Calculated properties

Crystal, Symmetry, Case, Theory, Remark, Result, measured
rock-salt EuS, Fm-3m, -, r2SCAN+D3, -, longitudinal sound speed c_l 4.30 km s⁻¹; shear-wave speed 2.63 km s⁻¹; Θ_D 291 K, Debye temperature 262 K (cubic)
rhombohedral Bi, R-3m, -, rev-vdW-DF2, -, bulk elastic modulus 34 GPa, bulk modulus 31.3 GPa (293 K)
tetragonal Mg3 N4 Si1 Sr1, I41/a, single point on the r2SCAN geometry, an optimally tuned hybrid with spin-orbit coupling, -, theoretical energy band gap 4.29 eV, "optical gap 3.9 eV (tetragonal, UCr4C4-type)"
orthorhombic NaBF4, -, -, RPBE, -, V/N 14.1 Å3/atom, volume 12.11 Å³/atom (diffraction)
Si-I, -, -, LAK, -, longitudinal sound speed c_l 9.29 km s⁻¹; shear-wave speed 5.73 km s⁻¹; Θ_D 687 K, "longitudinal speed of sound 8.43 km/s (approximate), transverse speed of sound 5.35 km/s (298 K, isotropic average from elastic moduli), Debye temperature 636 K (calorimetric, near 0 K, from T^3 law)"
monoclinic lithium niobium oxide LiNb3O8, P21/c, -, r2SCAN+D3, "of the electrons alone, at long wavelengths", refractive index (RI) 2.28; linear birefringence 0.102, -
alunite (KAl3(SO4)2(OH)6), -, -, vdW-DF3-opt2, -, unit-cell edge length a 7.010 Å; lattice constant c 17.072 Å, "a = 7.02, c = 17.223 Å (alunite)"
chalcopyrite ZnSiP2, I-42d, -, HSEsol, -, high-frequency dielectric constant ε_∞ 9.00, "electronic permittivity 9.68 (along c, 300 K, infrared reflectivity)"
CsCl-type NiAl, -, -, PBE, -, enthalpy of formation -0.66 eV per atom, formation enthalpy -28.1 kcal/mol (298 K)
Ti3O5(OH)2, C2/m, -, LAK, -, V/N 11.7 Å3/atom, "volume 11.31 Å³/atom (300 K, diffraction)"
CsCl-type LaAg, Pm-3m, -, HSE06+D3, -, bulk elastic modulus 59 GPa, "bulk modulus 48.9 GPa (270 K, from measured elastic constants)"
inverse spinel MgFe2O4, Imma, -, PBE0, -, V/N 10.4 Å3/atom, MgFe2O4 (P4122): volume 9.98 Å³/atom (diffraction)
B31 NiSi, -, -, revTPSS, -, C33 253 GPa; C44 126 GPa; C66 150 GPa, -
antifluorite Mg2Si, -, -, "MACE-MPA-0 (a learned potential that was trained on PBE), at its own relaxed structure and not DFT's", -, V/N 21.3 Å3/atom, volume 21.34 Å³/atom (diffraction)
tetragonal Eu1 Ge1 Li2 S4, I-42m, -, revPBE+D3, -, enthalpy of formation -1.36 eV per atom, -
monoclinic B3 Cd4 Gd1 O10, Cm, -, HSE06, -, m_spin(Gd) 6.86 μ_B, -
orthorhombic GeS, -, at the r2SCAN+rVV10 geometry, evGW0, -, theoretical minimum vertical gap between the valence and conduction bands 1.89 eV, "smallest direct gap 1.59 eV (single crystal, 295 K, photoreflectance)"
trigonal Cs1 O12 Se2 Ta3, P-3m1, single point on the r2SCAN geometry, "G₀W₀@r2SCAN, plus r2SCAN's shift by spin-orbit coupling", -, theoretical energy band gap 4.65 eV, -
phase II CsNO3, -, -, LAK, -, unit-cell edge length a 10.787 Å; lattice constant c 7.640 Å, "a = 10.95, c = 7.8 Å (diffraction)"
rocksalt ThS, -, -, LDA, -, enthalpy of formation -2.01 eV per atom, formation enthalpy -100 kcal/mol (298 K)
cubic Ni-Zr-Sn compound Ni2ZrSn, Fm-3m, -, PBE0, -, Θ_D 344 K, Debye temperature 318 K (Heusler)
C15 NbCo2, Fd-3m, -, PBEsol, -, enthalpy of formation -0.20 eV per atom, formation enthalpy -13.7 kcal/mol (298 K)
LiMgVO4, Cmcm, -, PBE0, -, high-frequency dielectric constant ε_∞ 3.25, -
monoclinic Bi3FeMo2O12, -, -, revPBE+D3, D3 may have made this false, m_spin(Fe) 3.59 μ_B, -